Computed values

Q: What does r²SCAN give for hexagonal manganese monoantimonide?
A: The formation enthalpy is -0.23 eV per atom.
Measurements on it find a formation enthalpy of -50 kJ/mol (298 K, thermochemical tables).

Task: estimate the r²SCAN result for Ge1 Tc2 (space group I4/mmm, #139).
Answer: formation enthalpy -0.11 eV per atom

Q: What does GGA-PBEsol give for Nb2 Se3 (space group P21/m, #11)?
A: The formation enthalpy is -0.92 eV per atom.

Q: What does r²SCAN+U give for AgNi3O2F6 (space group P2/m)?
A: The formation enthalpy is -1.62 eV per atom.

Q: What does r²SCAN give for B1 Ni6 Sc2 (space group Fm-3m, #225)?
A: The formation enthalpy is -0.49 eV per atom.

Q: What does r²SCAN give for C2 O6 Sr1 Zn1 (space group R-3, #148)?
A: The formation enthalpy is -1.99 eV per atom.

Q: What does r²SCAN give for Ag4 F7 Li1 (space group P1, #1)?
A: The formation enthalpy is -1.58 eV per atom.

Q: What does HSE give for Ba2 O3 Pb1 (space group P-1, #2)?
A: The formation enthalpy is -2.08 eV per atom.

Task: estimate the r²SCAN result for stannite Cu2HgSnSe4.
Answer: formation enthalpy -0.33 eV per atom

Task: estimate the r²SCAN result for Rb2Na(CO3)F (space group C2).
Answer: formation enthalpy -2.10 eV per atom

Q: What does revTPSS give for Na1 Pb2 Pt1 (space group Cmcm, #63)?
A: The formation enthalpy is -0.19 eV per atom.

Task: estimate the r²SCAN result for Ir1 Ni1 O4 (space group I41md, #109).
Answer: formation enthalpy -0.96 eV per atom

Q: What does r²SCAN give for Al4 C6 Hf3 (space group R-3m, #166)?
A: The formation enthalpy is -0.61 eV per atom.

Task: estimate the r²SCAN result for Al2 Co1 Mn1 (space group P4/mmm, #123).
Answer: formation enthalpy -0.41 eV per atom

Q: What does HSE give for ramsdellite-type titanium(IV) oxide?
A: The formation enthalpy is -3.15 eV per atom.
Measurements on TiO2 (phase not stated) find a formation enthalpy of -912 kJ/mol (298 K).

Q: What does r²SCAN give for Ba1 O3 V1 (space group P-3m1, #164)?
A: The formation enthalpy is -2.97 eV per atom.

Task: estimate the r²SCAN+rVV10 result for senarmontite (antimony sesquioxide).
Answer: formation enthalpy -1.45 eV per atom
Experimentally, Sb2O3 (Fd-3m) has a formation enthalpy of -1440.6 kJ/mol for Sb4O6 (cubic, 298 K).

Task: estimate the r²SCAN result for YMg4Pd15 (space group P4/mmm).
Answer: formation enthalpy -0.54 eV per atom

Task: estimate the r²SCAN result for Al2 Mo1 Ti3 (space group P-3m1, #164).
Answer: formation enthalpy -0.42 eV per atom

Task: estimate the r²SCAN result for Fe1 Si3 Th1 (space group I4mm, #107).
Answer: formation enthalpy -0.52 eV per atom

Task: estimate the r²SCAN result for Al2 Ba1 Ge2 (space group P-3m1, #164).
Answer: formation enthalpy -0.48 eV per atom

Q: What does r²SCAN give for β-Li3PO4 (space group Pmn21)?
A: The formation enthalpy is -2.59 eV per atom.
In the lab, it shows a formation enthalpy of -2096 kJ/mol (powder, 298.15 K, evaluated thermochemical data).

Task: estimate the r²SCAN result for quaternary Heusler MnCoRhSn.
Answer: formation enthalpy -0.37 eV per atom

Task: estimate the r²SCAN+U result for SrLaCoO4 (space group I4mm).
Answer: formation enthalpy -2.72 eV per atom